DFT results

With PBE+U, we obtain for elpasolite Cs2NaFeCl6 (remark: without LO-TO splitting) a highest phonon wavenumber at q = 0 (without LO–TO splitting) of 268 cm^-1. Experiment gives it a highest zone-centre phonon of 299.7 cm⁻¹ (single crystal, 110 K, polarised Raman scattering). With RPBE, we obtain for B20 CoSi [P213] a spin moment at the Co site of 0.00 μ_B. Calculations on KTaO3 [Pm-3m] with r2SCAN+D3 yield an electronic dielectric constant of 4.90. As measured, KTaO3 (Pm-3m) has an electronic permittivity of 4.592. Calculations on corundum-type Ti2O3 with r2SCAN+D4 yield an elastic modulus C33 of 322 GPa, an elastic modulus C44 of 113 GPa and an elastic modulus C66 of 99.6 GPa. With RPBE, we obtain for beta-PbF2 a ΔEf of -2.31 eV atom⁻¹. Experiment gives PbF2 (Fm-3m) a formation enthalpy of -676.13 kJ/mol, or -2.3359 eV/atom (beta). Calculations on the nickel tungsten oxide NiWO4 [#13] with HSE06 yield a V/N of 10.7 Å^3/atom. In the lab, NiWO4 (P2/c) shows a volume of 10.65 Å³/atom (diffraction). Calculations on stannite Cu2ZnGeSe4 (structure relaxed at the r²SCAN level) with HSE06 with spin-orbit coupling yield a calculated direct gap Eg^dir of 0.72 eV. As measured, Cu2ZnGeSe4 (I-4) has a band gap of 1.38 eV (powder, diffuse reflectance). Calculations on α-GeTe [R3m] with r2SCAN0 yield a lattice parameter along the a axis of 4.153 Å and a lattice constant c of 11.285 Å. Experimentally, GeTe (R3m) has a = 4.156, c = 10.663 Å (rhombohedral, hexagonal axes).